Calculated properties

At the LDA level, a sheet of GaSe (space group P-6m2) (2 layers) shows a calculated lowest direct band-gap energy E_dir of 1.393 eV. In experiments on bulk GaSe (ε, P-6m2), the smallest direct gap is 2.03 eV (single crystal, 300 K, from excitonic lineshape fit to absorption edge, E perpendicular to c, optical absorption).
At the PBE level, hexagonal TiSiC2 (space group P6_3mc) shows a calculated lowest direct band-gap energy E_dir of 1.224 eV.
At the HSE06@PBE level, a sheet of W2MoS4Se2 (space group Cm) (1 layer) shows a calculated lowest direct band-gap energy E_dir of 2.325 eV.
According to r2SCAN, sinoite (Si2N2O) has a calculated lowest direct band-gap energy E_dir of 5.563 eV.
At the HSE06@PBE level, the (001) beta-TaNO surface (10.3 Å thick) shows a calculated lowest direct band-gap energy E_dir of 3.176 eV. In the lab, bulk TaNO (P21/c) shows a smallest direct gap of 2.67 eV (powder, optical).
At the PBE level, a (100)-oriented slab of HfO2 (≈9 Å thick, Hf → Zr substitution at the outermost Hf sites) shows a calculated lowest direct band-gap energy E_dir of 3.014 eV.
At the HSE06@PBE level, a 2D sheet of hexagonal WS2 (space group P6_3/mmc) (4-layer) shows a calculated lowest direct band-gap energy E_dir of 2.381 eV. Experiment gives WS2 (P63/mmc) a smallest direct gap of 1.97 eV (roughly, as the A exciton's energy, at an unstated temperature, by spectroscopic ellipsometry, on exfoliated multilayer flakes).
At the PBE+D3(BJ) level, a 2D sheet of 4H-SnS2 (5-layer) shows a calculated lowest direct band-gap energy E_dir of 1.514 eV. When bulk SnS2 (P-3m1) is measured, the smallest direct gap is 2.88 eV (optical measurement).
According to PBE0@PBE, a 2D sheet of monoclinic WMoSe2Te2 (space group Pm) (2-layer) has a calculated lowest direct band-gap energy E_dir of 2.247 eV.
According to HSE06@PBE, the (001) orthorhombic Bi2Se3 surface (17.1 Å thick) has a calculated lowest direct band-gap energy E_dir of 1.674 eV. In the lab, bulk Bi2Se3 (tetradymite, R-3m) shows a band gap of 0.27 eV (298 K).
According to optB86b-vdW, orthorhombic Ge2SSe (space group Pmc2_1) has a calculated lowest direct band-gap energy E_dir of 0.899 eV. As measured, Ge2SSe (alloy, Pnma) has a smallest direct gap of 1.38 eV (polarised absorption and photoreflectance).
According to MS2, the (100) surface of Ga2AlNAs2 (space group I-4m2) (3.7 Å film) has a calculated lowest direct band-gap energy E_dir of 0.630 eV.
At the PBE level, the (100) surface of AuPS4 (space group I-4) (16.4 Å film) shows a calculated lowest direct band-gap energy E_dir of 0.260 eV.
At the HSE06@PBE level, rhombohedral CdMgSSe (space group R3m) shows a calculated lowest direct band-gap energy E_dir of 2.489 eV.
At the HSE06@PBE level, the (11-20) rhombohedral CdZnSe2 surface (space group R3m) (6.2 Å thick) shows a calculated lowest direct band-gap energy E_dir of 2.551 eV. Measurements on bulk CdZnSe2 (alloy, F-43m) find a band gap of 2.1 eV (experimental value quoted from Adachi's 2009 compilation).
At the r2SCANh+D4 level, the (100) alpha-CdSO4 surface (space group Pmn2_1) (9.8 Å thick) shows a calculated lowest direct band-gap energy E_dir of 4.995 eV.
At the HSE06 level, the (11-20) trigonal Hg2SeTe surface (space group P3m1) (11.2 Å thick) shows a calculated lowest direct band-gap energy E_dir of 1.125 eV.
At the LDA level, a 2D sheet of rhombohedral In2SeS (space group R3m) (1L) shows a calculated lowest direct band-gap energy E_dir of 1.699 eV.
According to PBE0@PBE, a 2D sheet of orthorhombic GeS (space group Pnma) (1L) has a calculated lowest direct band-gap energy E_dir of 3.288 eV. In the lab, bulk GeS (Pnma) shows a smallest direct gap of 1.6 eV (single crystal, room-temperature absorption).
At the HSE06@PBE level, a sheet of WMo2S6 (space group Cm) (2 layers) shows a calculated lowest direct band-gap energy E_dir of 2.204 eV.
According to HSE06, a 2D sheet of trigonal PtS2 (space group P-3m1) (2-layer) has a calculated lowest direct band-gap energy E_dir of 1.877 eV.
According to PBE0@PBE, the (110) cubic CdSe surface (space group F-43m) (6.5 Å thick) has a calculated lowest direct band-gap energy E_dir of 3.028 eV. Experiment gives bulk CdSe (sphalerite, F-43m) a band gap of 1.7 eV (300 K, direct).
According to PBE, monoclinic InGaO3 (space group C2/m) has a calculated lowest direct band-gap energy E_dir of 1.784 eV. Experiment gives it a band gap of 3.3 eV (β-Ga2O3 type, approximate).
At the HSE06 level, monoclinic La3LuO6 (space group Cm) shows a calculated lowest direct band-gap energy E_dir of 5.456 eV.
According to HSEsol, a 2D sheet of rhombohedral ZnGa2S4 (space group R-3m) (2-layer) has a calculated lowest direct band-gap energy E_dir of 2.279 eV.
At the r2SCAN level, the (100) surface of Sc5InN6 (space group C2/m) (9.6 Å film) shows a calculated lowest direct band-gap energy E_dir of 1.056 eV.
At the r2SCAN+rVV10 level, a 2D sheet of rhombohedral WSeTe (space group R3m) (1L) shows a calculated lowest direct band-gap energy E_dir of 1.593 eV.
According to PW91, the (100) orthorhombic Li2BaSi surface (space group Pmmn) (9.3 Å thick) has a calculated lowest direct band-gap energy E_dir of 0.514 eV.
At the HSE06@PBE level, trigonal B2NP (space group P3m1) shows a calculated lowest direct band-gap energy E_dir of 1.827 eV.
At the PBE level, the (100) orthorhombic GaAl3N4 surface (space group Pmn2_1) (7.8 Å thick) shows a calculated lowest direct band-gap energy E_dir of 2.491 eV. Experimentally, GaAl3N4 (alloy, P63mc) has a band gap of 5.2 eV (film, doped, 295 K, photoluminescence).
According to LAK, trigonal Na2LiF3 (space group P-3m1) has a calculated lowest direct band-gap energy E_dir of 7.212 eV.
According to HSE06@PBE, rhombohedral LiNbS3 (space group R3c) has a calculated lowest direct band-gap energy E_dir of 1.874 eV.